MgCd2Te3 in Imm2, Zn substituting for Mg, 1 in 5 by vdW-DF-cx => calculated width of the largest electronic gap close to EF 1.270 eV, calculated highest occupied to lowest unoccupied eigenvalue gap 1.270 eV
TiBr2Cl2 in #5 by DFT-HSE06 => calculated band gap 2.9 eV
CsRbSnBr3I3 in C2 by PET-OMAD-S (machine-learned potential) => ω_max(Γ) of the simulation cell 194.7 1/cm
InAl3O6 in #146, Pb_Al defect (site 3 of 3), 1 out of 12 by LAK => calculated width of the largest electronic gap close to EF 1.956 eV, calculated highest occupied to lowest unoccupied eigenvalue gap 0.416 eV
L11 PtPd in R-3m, (11-20) surface, 8.2 Å film by DFT-PBEsol => mean nearest-neighbour (NN) spacing 2.663 Å, slab thickness between the outermost nuclei 6.828 Å, closest atom–atom distance 2.625 Å
KCl in #221 by PET-MAD-S 1.6 (machine-learned potential) => B0 22 GPa [measured: bulk modulus 28.7 GPa (8-coordinate, high-pressure phase)]
Na4O12IBr3 in #146 by DFT-r2SCAN => hole conductivity effective mass (directional harmonic mean) 4.005 mₑ
epsilon-Ag3Sn in #59 by DFT-PBEsol => average volume per atom 18 Å³ per atom [measured: volume 18.49 Å³/atom (diffraction)]
Cu, (110) face, 6.3 Å slab by DFT-PBE => electron work function 4.4 eV [measured: work function 4.7 eV (fcc, (110) face)]
LaPd2Zn in #194, C_i (q = 0) defect, calculated in a cell of 32 atoms by LAK => DOS near EF (about ±0.4 eV) 0.405 states/eV per atom
bromargyrite (AgBr) by DFT-r2SCAN => calculated width of the largest electronic gap close to EF 1.180 eV, calculated highest occupied to lowest unoccupied eigenvalue gap 1.180 eV [measured: band gap 2.8 eV (probably optical gap)]
Y3InN4 in #221 by DFT-r2SCAN => average volume per atom 14 Å³ per atom
MoSeTe in #164, isolated sheet, number of layers: 3 by HSE06@PBE => calculated minimum vertical band gap 1.801 eV
TiGeO4 in #65, (100) face, 9.6 Å slab by DFT-r2SCAN => ionization potential 7.9 eV
Mg2SnSiN4 in #82, (100) face, 11.8 Å slab by HSE06@PBE => ionization potential 5.8 eV
Ti2IrPtSi4 in #6, (100) biaxial strain ε∥ = +1.5%, ordered-cell indexing by LAK => DOS near EF (about ±0.4 eV) 0.440 states/eV per atom